DFT results

Calculations on elpasolite Cs2NaBiF6 (Fm-3m) with HSE06 yield a calculated energy gap of 6.5 eV.
With GW (G0W0@PBE), we obtain for ordered MoSe<sub>1.75</sub>Te<sub>0.25</sub> (Pm) a calculated energy gap of 0.9 eV.
With HSE06@PBE, we obtain for Mg<sub>5</sub>ZnO<sub>6</sub> (P2/m) a calculated energy gap of 5.2 eV.
With WC, we obtain for alpha-Ti (+2.4% isotropic strain within the (0001) plane) a calculated energy gap of 0.0 eV. Experiment gives unstrained Ti (P63/mmc) a band gap of 0 eV (a metal, no gap).
Calculations on β-GaSe (P63/mmc) with HSE06 yield a calculated energy gap of 1.7 eV. As measured, it has a band gap of 2.01 eV (295 K, photoluminescence peak).
With rSCAN, we obtain for Ga2AsSb (P3m1) a calculated energy gap of 0.0 eV. When GaAs0.5Sb0.5 (alloy, F-43m) is measured, the band gap is 0.81 eV.
Calculations on Sb<sub>4</sub>Si<sub>3</sub>O<sub>12</sub> (I-43d) with r2SCAN0 yield a calculated energy gap of 6.3 eV.
Calculations on ordered ScTe<sub>0.5</sub>Se<sub>0.5</sub> (P3m1) (+0.8% isotropic strain within the (0001) plane) with vdW-DF2 yield a calculated energy gap of 0.0 eV.
Calculations on w-BN (P6<sub>3</sub>mc) (+2.4% axial strain along [1-100] at fixed cross-section) with PBE yield a calculated energy gap of 5.2 eV. When unstrained BN (hexagonal, P63/mmc) is measured, the band gap is 5.9 eV.
With PBEsol, we obtain for BiSi<sub>2</sub>NbO<sub>8</sub> (I-4m2) (under uniaxial strain of +1.5% in the [001] direction) a calculated energy gap of 0.9 eV.
With PBE, we obtain for SrFeO2 (P4/mmm) (on the lattice of CaFeO2) a calculated energy gap of 0.0 eV.
Calculations on SnGeSi<sub>2</sub>O<sub>8</sub> (Immm) (under uniaxial strain of +1% in the [100] direction) with PBE yield a calculated energy gap of 2.3 eV.
Calculations on PdNiSi<sub>2</sub> (P2<sub>1</sub>/m) (-1% isotropic strain within the (001) plane) with WC yield a calculated energy gap of 0.0 eV.
With HSE06, we obtain for orthorhombic tridymite (SiO<sub>2</sub>) (C222<sub>1</sub>) a calculated energy gap of 7.3 eV. As measured, SiO2 (quartz, P3121) has a band gap of 9.0 eV (approximate).
Calculations on ZrPtSi (F-43m) (in the unit cell of TiPtSi) with HSE06 yield a calculated energy gap of 2.0 eV.
Calculations on WVN<sub>2</sub> (P4/mmm) with LDA yield a calculated energy gap of 0.0 eV.
Calculations on LuYIn<sub>2</sub>O<sub>6</sub> (Imm2) with LDA yield a calculated energy gap of 2.0 eV.
Calculations on ZrCoBi (F-43m) (-1.5% axial strain along [001] at fixed cross-section) with GW (G0W0@PBEsol) yield a calculated energy gap of 1.2 eV.
Calculations on ordered Hf<sub>0.5</sub>Zr<sub>0.5</sub>O<sub>2</sub> (P-4m2) (under an applied pressure of 4 GPa) with PBEsol yield a calculated energy gap of 4.2 eV.
Calculations on W2TiRuO8 (Pm) (+1.5% biaxial strain in the (001) plane, other dimensions held) with r²SCAN yield a calculated energy gap of 0.0 eV.
With HSE06, we obtain for a 2D form of ordered In<sub>0.5</sub>Ga<sub>0.5</sub>S (in the unit cell of InGaSe<sub>2</sub>) a calculated energy gap of 2.2 eV.
Calculations on ordered Sn<sub>0.5</sub>Ge<sub>0.5</sub>Se (R-3m) with HSEsol (remark: doubtful: the step to a band edge, which was taken from another method's bands, may not hold here) yield a calculated energy gap of 0.0 eV.
With PBE, we obtain for ordered Ge<sub>0.5</sub>Si<sub>0.5</sub>O<sub>2</sub> (C2) (-3.6% isotropic strain within the (001) plane) a calculated energy gap of 4.2 eV.
Calculations on In<sub>2</sub>Ga<sub>5</sub>AlP<sub>8</sub> (P3m1) with RPBE yield a calculated energy gap of 0.9 eV.
Calculations on CdZn<sub>3</sub>S<sub>3</sub>Se (Pm) (+1.5% isotropic strain within the (001) plane) with HSE06@PBE yield a calculated energy gap of 2.6 eV.
Calculations on 4H-SiC with HSE06 yield a calculated energy gap of 3.2 eV. In the lab, it shows a band gap of 3.23 eV (4H, 300 K).
With GW (G0W0@PBE), we obtain for HfO<sub>2</sub> (P-3m1) a calculated energy gap of 6.4 eV. Experiment gives HfO2 (phase not stated) a band gap of 5.5 eV.
Calculations on Be<sub>2</sub>Ir<sub>4</sub>GaAl (R-3m) (-1.6% isotropic strain within the (0001) plane) with LAK yield a calculated energy gap of 0.0 eV.
With PW91, we obtain for Ti<sub>2</sub>ZrNbGe<sub>2</sub>Si<sub>6</sub> (C222) (-0.8% isotropic strain within the (010) plane) a calculated energy gap of 0.0 eV.
Calculations on ordered In<sub>0.5</sub>Ga<sub>0.5</sub>Sb (P3m1) (under an applied pressure of 6 GPa) with PBEsol yield a calculated energy gap of 0.0 eV. Experiment gives In0.5Ga0.5Sb (alloy, F-43m) at ambient pressure a band gap of 0.34 eV.
With PBE, we obtain for HfTi<sub>2</sub>SiO<sub>8</sub> (Pmmm) (in the unit cell of HfTi<sub>2</sub>GeO<sub>8</sub>) a calculated energy gap of 1.2 eV.
Calculations on HfSiO4 (Cmmm) (at 3 GPa) with PBE yield a calculated energy gap of 2.0 eV. In the lab, HfSiO4 (amorphous) at ambient pressure shows a band gap of 6.0 eV.